Simulation summary

ZrSeS (space group P3m1) by DD-r²SCANH with spin-orbit coupling -> theoretical energy band gap 1.32 eV [expt.: ZrSeS (alloy, P-3m1): band gap = 1.32 eV (optical absorption)]
CaNiSe2O6 (space group C2/c) by r²SCAN+U -> energy above the convex hull of competing phases 6 meV atom⁻¹